AgGaSTe in I2_12_12_1, no. 24 was studied in DFT (r2SCAN), where its formation energy per atom equals -0.46 eV/atom.
TiAg2Sb in P4/mmm (on the lattice of TiCu2Sb) was studied in HISS, where its theoretical band-gap energy equals 0.00 eV.
Within AFQMC, KAuC2 in P4/mmm, no. 123 is found to have a cohesive energy of 4.721 eV/atom.
Within DFT (LDA), ordered Cd0.25Hg0.75Se0.25Te0.75 in R3m, no. 160 is found to have a mean atomic volume of 32.3 Å³/atom.
Within optB88-vdW, Ru5Ni in P4/mmm, no. 123 (with the lattice vectors of Fe5Ni) is found to have a DOS within ~0.2 eV of EF of 1.002 states/eV per atom.
Within PET-OMAD-S (machine-learned potential), ordered Ta0.5Nb0.5As0.5Sb0.5 in Pc, no. 7 is found to have a mean atomic volume of 19.0 Å³/atom.
Within DFT-PBEsol, CaFe2O4-type SrIn2O4 ((001) in-plane biaxial strain of -0.8%) is found to have a lowest optical phonon frequency at Γ (imaginary shown as negative) of 70.79 cm-1, a relative permittivity εr (electronic contribution, averaged over directions) of 4.657 and a static refractive index n(0) averaged over directions of 2.158.
Experiment gives PtCu3 (Pm-3m) a formation enthalpy of -43.19 kJ/mol (powder, direct synthesis calorimetry). PtCu3 in C2/m, no. 12 was studied in DFT (r2SCAN), where its formation energy per atom equals -0.12 eV/atom.
Within DFT (r2SCAN), YRhF6 in R-3, no. 148 is found to have a bulk elastic modulus of 17 GPa.
ZrRhCoAl in F-43m, no. 216 was studied in PET-OMat-S (machine-learned potential) (remark: not the ground state), where its polycrystalline longitudinal sound velocity equals 5.553 km/s, its transverse elastic wave velocity in the polycrystal equals 2.689 km/s and its elastic-constant Debye temperature TD equals 364.4 K.
Within hybrid DFT (HSE06), Zr2TiCu in P4/mmm, no. 123 is found to have a lowest optical phonon frequency at Γ (imaginary shown as negative) of 118.3 cm-1.
Within EAM (force field), Ti2TaW5 in C2/m (+4.5% biaxial strain in the (001) plane, other dimensions held) (remark: without LO-TO splitting) is found to have a highest Γ-point phonon frequency of 257 cm-1.
Within r2SCAN+D3(BJ), ZrTi2Se6 in R-3, no. 148 ((0001) in-plane biaxial strain of +3%) (remark: without LO-TO splitting) is found to have a highest Γ-point phonon frequency of 264 cm-1.
Within hybrid DFT (HSE06), Mo2RuCu in Cmmm, no. 65 is found to have a DOS within ~0.2 eV of EF of 0.478 states/eV per atom and a mean magnitude of the group velocity on the Fermi surface of 6.064 10⁵ m/s.
Within DFT (LDA), Ca2HfS4 in I4/mmm, no. 139 is found to have a formation energy per atom of -1.89 eV/atom.
Within hybrid DFT (HSE06), MgZrZn in P4/nmm, no. 129 is found to have a formation energy per atom of -0.13 eV/atom.